DFT results

1. BaMg2Au2 (I4/mmm), pair: Au Mg: PET-MAD, in a cluster expansion on structures that the potential relaxed and DFT didn't anti-site defect concentration at T = 1000 K (MLIP-trained CE) 0.0 %, ordering energy ΔE_ord (CE trained on ML potential energies) 203 meV atom⁻¹
2. Ti2SbP (P63/mmc, #194): DFT-PBEsol resistivity ρ at 300 K 28.7 μΩ-cm
3. SrCuSbF (P4/nmm, #129): phonons alone in PBEsol, at 300 K electron MFP at room temperature 6.6 nm
4. KSb(BO3)2 (R-3, #148): DFT-r2SCAN D_calc 3.68 g/cm³, energy above the convex hull of competing phases -9 meV atom⁻¹, cohesive energy 5.50 eV atom⁻¹
5. ThSiTe (I4/mmm, #139): r2SCAN+rVV10 net magnetization 0.00 μB/atom
6. TlNbF6 (R-3, #148): r2SCAN+rVV10 formation enthalpy -3.12 eV atom⁻¹
7. CaMg2Pt (Cmcm, #63): DFT-r2SCAN calculated VBM–CBM gap 0.00 eV
8. BiBeO2F (P4mm, #99): DFT-HSE06 calculated min. direct gap 4.43 eV
9. Li4NCl (R-3m, #166): DFT-r2SCAN D_calc 1.71 g/cm³, energy above the convex hull of competing phases -8 meV atom⁻¹
10. silver tetrachloropalladate (Cmce, #64): DFT-HSE06 calculated VBM–CBM gap 2.33 eV
11. RbBrF (I4/mmm): G₀W₀@r2SCAN minimum direct G0W0 band gap (r2SCAN starting point) 5.56 eV, Eg,dir − Eg (G0W0 on r2SCAN) 0.12 eV
12. Tl2Ca2O3 (R-3m): a calculation of effective masses (r2SCAN on HSE06's structure, without spin-orbit coupling) (remark: or more) effective electron mass mn* in the direction of largest mass 50 m0
13. KHgPb (P63/mmc, #194): DFT-r2SCAN mean atomic volume 31.3 Å³ per atom
14. Zn2(HPO3)2·5H2O (P-1, #2): DFT-HSE06 calculated min. direct gap 7.11 eV
15. zinc gallium selenide (P-42m, #111): DFT-HSE06 calculated min. direct gap 2.24 eV [experiment: ZnGa2Se4 (defective stannite, I-42m): band gap = 2.44 eV (single crystal, 0 K, temperature-dependent optical absorption)]
16. Nb2Te (P4/nmm, #129): DFT-r2SCAN resistivity ρ at 300 K 176.4 μΩ-cm
17. Lu3Ge2F17 (P-1): DFT-HSE06 calculated VBM–CBM gap 7.73 eV
18. Mn3SeS2 (Immm, #71): DFT-HSE06 calculated min. direct gap 2.73 eV
19. YbAuSi (Imm2, #44): DFT-r2SCAN resistivity ρ at 300 K 22.2 μΩ-cm
20. Ti2FeC (I4mm, #107): DFT-PBE formation enthalpy -0.57 eV atom⁻¹
21. SrGa2Cl8 (I-4): DFT-HSE06 calculated min. direct gap 5.58 eV
22. SrSn3 (Pm-3m, #221): DFT-r2SCAN net magnetization 0.00 μB/atom
23. CaPdIn2 (Cmcm): DFT-r2SCAN solar absorptance αs (flat surface) 39 %, LSPR quality factor −ε′/ε″ (λ = 633 nm) 0.23, reflectivity at 633 nm 54 %, visible light transmission (VLT) at 10 nm film thickness 28 %, ΔR between polarizations at 633 nm 10 points
24. Na2ThSb2 (P-3m1, #164): r2SCAN+rVV10 m*_DOS,e 3.08 m0, minimum directional electron effective mass 0.60 m0, effective electron mass mn* in the direction of largest mass 1.31 m0, energy separation to the next conduction band at the CBM 0.89 eV, m*_DOS,h 3.74 m0, effective hole mass mh* along the direction of smallest mass 0.66 m0
25. CaY3ScSi3 (P-31m, #162): DFT-r2SCAN formation enthalpy -0.73 eV atom⁻¹
26. cubic double perovskite Rb2NaBiF6: DFT-r2SCAN m*_DOS,e 6.83 m0, minimum directional electron effective mass 1.77 m0, effective electron mass mn* in the direction of largest mass 1.77 m0, energy separation to the next conduction band at the CBM 0.74 eV, m*_DOS,h 17.32 m0, effective hole mass mh* along the direction of smallest mass 6.45 m0
27. RbAgCl2 (Cmcm): DFT-r2SCAN m*_DOS,e 0.433 m0, minimum directional electron effective mass 0.395 m0, effective electron mass mn* in the direction of largest mass 0.476 m0, energy separation to the next conduction band at the CBM 2.09 eV, m*_DOS,h 2.981 m0, effective hole mass mh* along the direction of smallest mass 1.054 m0
28. GdReMnH7 (R3m, #160): DFT-r2SCAN D_calc 7.43 g/cm³, energy above the convex hull of competing phases 58 meV atom⁻¹, cohesive energy 3.35 eV atom⁻¹
29. Sr2TaCu3P4 (P42/mcm, #132): DFT-r2SCAN formation enthalpy -0.80 eV atom⁻¹
30. BaGaSnH (P3m1, #156): r2SCAN+rVV10 D_calc 5.70 g/cm³, energy above the convex hull of competing phases -15 meV atom⁻¹, cohesive energy 3.40 eV atom⁻¹
31. Sc2Se3 (P-31m): DFT-r2SCAN (remark: without LO-TO splitting) highest-frequency Γ mode without LO–TO splitting 346 cm⁻¹
32. LiThTeF3 (P-6m2, #187): DFT-r2SCAN mean atomic volume 18.1 Å³ per atom